HfZr2N (space group Cmc21), -3% biaxial strain in the (010) plane | r²SCAN | density of states within about 0.2 eV of the Fermi energy 0.642 states/eV per atom | energy relative to the unstrained structure 29.17 meV/atom | mean in-plane normal stress in the tension-positive convention -8.913 GPa
Ni6CoSi7 (space group P4/mmm), -1.5% biaxial strain in the (100) plane | HSE06 (remark: doubtful) | energy relative to the unstrained structure 0.768 meV/atom
SrIrNi (space group Imma) | LDA | density of states within about 0.2 eV of the Fermi energy 0.756 states/eV per atom
Zr2Ti4GeAs2 (space group Amm2), at 3 GPa | WC | density of states within about 0.2 eV of the Fermi energy 0.536 states/eV per atom
SnNBr (space group R-3m) | rev-vdW-DF2 (remark: doubtful: the cell is unstable against strain in DFT) | elastic constant C11 92.31 GPa | elastic constant C12 91.93 GPa | elastic constant C13 16.13 GPa | elastic constant C33 49.00 GPa | elastic constant C44 5.22 GPa
Ga4PAsSb2 (space group Amm2), at 1 GPa | r²SCAN | median photon energy hν for optical transitions 3.856 eV
Hf2TiNi4Ge4 (space group Immm) | SG4 | atomic volume 14.2 A^3/atom
Cu6InSn (space group P-6m2), -1.5% biaxial strain in the (0001) plane | r²SCAN | atomic volume 13.8 A^3/atom
Ca2Hf2Ni11Pd (space group I4/mmm) | SevenNet-0 (machine-learned potential) | bulk modulus B0 147 GPa
SrCaSn2O6 (space group P4/mmm) | MACE-MPA-0 (machine-learned potential) | softest optical mode frequency at q = 0 (negative if unstable) -127.7 cm-1
Co5Cu4Ge2Sb (space group P3m1) | PET-OMat-S (machine-learned potential) | elastic constant C44 29.63 GPa | Poisson's ratio νH in the Hill approximation 0.417 | longitudinal sound velocity vl (polycrystalline) 4.418 km/s | transverse acoustic velocity vT in polycrystalline form 1.664 km/s | elastic-constant Debye temperature TD 242.0 K
Rb2PdH6 (space group Fm-3m) | QSGW | computed energy gap 6.55 eV
Nb2WS2Se4 (space group P3m1) | rev-vdW-DF2 | formation energy per atom -0.85 eV per atom
MgGaF5 (space group C2/c), -2.4% biaxial strain in the (100) plane | HSE06 | lattice parameter a 8.401 Å | unit-cell parameter b 5.858 Å | cell length c 7.281 Å | density 3.910 g cm⁻³ | mean nearest-neighbour (NN) spacing 1.864 Å | shortest center-to-vertex distance in the F coordination polyhedron 1.827 Å
B-Ta2O5 (space group C2/c) | evGW0@r²SCAN | computed energy gap 4.94 eV [experiment: Ta2O5 (phase not stated): band gap = 4.0 eV (approximate)]
Co3Ni4 (space group R3) | PET-OMat-S (machine-learned potential) | softest optical mode frequency at q = 0 (negative if unstable) 175.7 cm-1
C4H4GaI3N2 (space group P-1), -1.2% biaxial strain in the (010) plane | rVV10 (remark: doubtful) | electron band mass 3.41 m0
Sr4GeS5 (space group I4/m) | PET-MAD-S 1.6 (machine-learned potential) | atomic volume 26.3 A^3/atom
scheelite SrWO4 (space group I41/a), -1.5% uniaxial strain along [110] | GGA-PBEsol | atomic volume 14.4 A^3/atom
Sr2AlNbO6 (space group P4/mmm), P4/mmm order with 33% unlike pairs | GGA-PBEsol | atomic volume 12.0 A^3/atom
ordered Mg0.25Cd0.25Hg0.5S (space group Pmm2) | PBEsol+D3(BJ) | computed smallest direct gap 0.545 eV
Ba3IrO6 (space group C2/m) | HSE06 | atomic volume 16.7 A^3/atom
PbHSeBr (space group P63mc) | GGA-PBEsol | elastic constant C33 22.43 GPa | elastic constant C44 5.78 GPa | Poisson's ratio νH in the Hill approximation 0.389
C8H6N2O2S4 (space group P-1) | r²SCAN+D3(BJ) | lattice parameter a 4.741 Å | unit-cell parameter b 5.463 Å | cell length c 10.58 Å | density 1.796 g cm⁻³ | mean nearest-neighbour (NN) spacing 1.294 Å [experiment: a = 4.733, b = 5.627, c = 10.879 Å (single crystal, 298 K, single-crystal X-ray diffraction, on the paper's own axes)]